Calculated properties

Crystal & Space group & System & Theory & Remark & Result & experiment \\
\hline
CaMg5Se6 & C2/m & - & PBEsol & - & effective mass of electrons 0.34 mₑ & - \\
BiSAt & P21/m & +4.5% uniaxial strain along [100] & rVV10 & - & average volume per atom 37 A^3/atom & - \\
Hg2SeTe & P3m1, No. 156 & - & HISS+SOC & doubtful: the k-points may have missed a band edge, or a crossing of bands & calculated minimum direct energy gap 0.344 eV & - \\
Ba2Mn4PbGe3 & Amm2, No. 38 & - & r2SCAN & doubtful: it relaxed to a cell whose proportions differ from the given one's by over 8% & DOS within ~0.2 eV of E_F 0.216 states/eV per atom; near-E_F spin polarization 82.09 %; largest single-site spin moment (m_max) 4.107 μB & - \\
Cs2YbCl4 & I4/mmm, No. 139 & (001) biaxial strain, ε = +1.5% & HSE06 & - & average volume per atom 38 A^3/atom & - \\
CdMg2S2Se & R3m, No. 160 & 8 GPa & PET-OMat-S+D3(BJ) (machine-learned potential) & without LO-TO splitting & maximum zone-center phonon frequency (no LO-TO splitting) 406 cm⁻¹ & - \\
YAuO2 & R-3m, No. 166 & - & PBEsol & - & elastic tensor component C13 100.6 GPa; elastic tensor component C33 291.9 GPa; elastic tensor component C44 8.95 GPa; ν (Hill average) 0.394 & - \\
BiPTe2S & P2/m, No. 10 & - & PET-MAD-S 1.6+D3(BJ) (machine-learned potential) & - & bulk modulus B_0 33 GPa & - \\
Li3TaO4 & I-42m & - & optB86b-vdW & - & E_form -2.6 eV per atom & - \\
VFe2ZnN & P4/mmm, No. 123 & - & PBEsol & not the ground state & average volume per atom 10 A^3/atom & - \\
hexagonal CdS & - & - & PBEsol & without LO-TO splitting & maximum zone-center phonon frequency (no LO-TO splitting) 295 cm⁻¹ & CdS (F-43m): highest zone-centre phonon 246 cm⁻¹ (film, 4.1 nm, 100 K, in situ resonant Raman) \\
In4AlSb5 & R3m & - & r2SCAN & - & E_form -0.2 eV per atom & - \\
B4P3Sb & P3m1, No. 156 & uniaxial strain ε = +1% along [1-100] & LDA & - & lowest zone-center optical phonon frequency (negative if imaginary) 109.1 cm⁻¹ & - \\
CsLi2BiBr6 & R-3, No. 148 & (10-10) biaxial strain, ε = -1% & r2SCAN & - & c lattice constant 26.04 Å; volumetric mass density 3.765 g cm⁻³; average nearest-neighbour interatomic distance 2.830 Å; smallest first-neighbour distance of bromine 2.718 Å; maximum first-shell bond length around bromine 2.869 Å; ε_⊥ (normal to the (10-10) plane) 0.615 % & - \\
LaFeF6 & Fm-3m & +1.6% biaxial strain in the (110) plane & WC & - & largest single-site spin moment (m_max) 4.086 μB & - \\
SrMgRh2Ge2 & P-3m1 & on the lattice of CaMgRh2Ge2 & r2SCAN & - & ρλ along the c-axis 24.84 10⁻¹⁶ Ω m² & - \\
Ag2FeSiS4 & Fmm2, No. 42 & - & rev-vdW-DF2 & - & magnetic moment per atom 0.0 μ_B/atom & - \\
NiSnF6 & R-3, No. 148 & - & r2SCAN+rVV10 & - & average volume per atom 12 A^3/atom & volume 13.18 Å³/atom (diffraction) \\
InGaSb2O8 & P-1, No. 2 & - & GAM & - & effective mass of electrons 0.23 mₑ & - \\
Si3Se4 & C2/m, No. 12 & - & HSE06 & - & E_form 0.0 eV per atom & - \\
BaSiTe3 & P-1, No. 2 & - & MACE-MPA-0 (machine-learned potential) & without LO-TO splitting & maximum zone-center phonon frequency (no LO-TO splitting) 353 cm⁻¹ & - \\
InGaZnO4 & R3m, No. 160 & uniaxial strain ε = -2% along [0001] & HSE06 & - & calculated minimum direct energy gap 3.093 eV & unstrained InGaZnO4 (R-3m): band gap 3.5 eV (single crystal) \\
SnSi4Ge2C & Pm, No. 6 & (001) biaxial strain, ε = +2% & r2SCAN+SOC & - & average volume per atom 20 A^3/atom & - \\
MnRuNiAl & F-43m, No. 216 & uniaxial strain ε = +1.5% along [001] & PBEsol+DMFT & - & calculated VBM–CBM gap 0.0 eV & - \\
BaCrNiAs2 & I-4m2, No. 119 & - & PET-OMat-S (machine-learned potential) & - & elastic tensor component C44 35.39 GPa; ν (Hill average) 0.275; polycrystalline longitudinal sound velocity 4.034 km/s; aggregate shear-wave velocity V_S 2.247 km/s; elastic-constant Debye temperature T_D 269.9 K & - \\
CaMgRb2I6 & Pm, No. 6 & - & r2SCAN+rVV10 & - & average volume per atom 41 A^3/atom & - \\
wurtzite AlSb & - & (0001) biaxial strain, ε = -0.75% & r2SCAN & - & elastic strain energy 1.338 meV per atom; mean in-plane normal stress in the tension-positive convention -0.988 GPa & - \\
Cd2Al2Se3Te2 & P-3m1, No. 164 & - & PET-OMAD-S+D3(BJ) (machine-learned potential) & - & lowest zone-center optical phonon frequency (negative if imaginary) 28.72 cm⁻¹ & - \\
CsBeAs & C2/m, No. 12 & - & LDA & doubtful: it includes the strain energy of another functional's geometry & E_form -0.4 eV per atom & - \\
P2Te2O7 & C2/m & - & LDA & - & hole eff. mass (directional harmonic avg.) 1.624 mₑ & - \\
PtAlGe & F-43m, No. 216 & - & HSE06 & without LO-TO splitting & maximum zone-center phonon frequency (no LO-TO splitting) 256 cm⁻¹ & - \\
CrAu2 & Fmmm, No. 69 & - & PBEsol & - & bulk modulus B_0 152 GPa & - \\